Calculated properties

At the Boltzmann equation in r²SCAN+U+rVV10 level, delafossite CuFeO2 (remark: without scattering by spins) shows a lowest directional κL at 300 K (vdW-corrected r²SCAN+U) of 18.14 W/m·K, a lattice thermal conductivity anisotropy ratio κ_max/κ_min at 300 K (dispersion-corrected r2SCAN+U) of 1.93 and an average lattice thermal conductivity at 300 K (dispersion-corrected r2SCAN+U) of 23.76 W/m·K. Measurements on CuFeO2 (R-3m) find a thermal conductivity of 8.6 W/(m K) (301 K).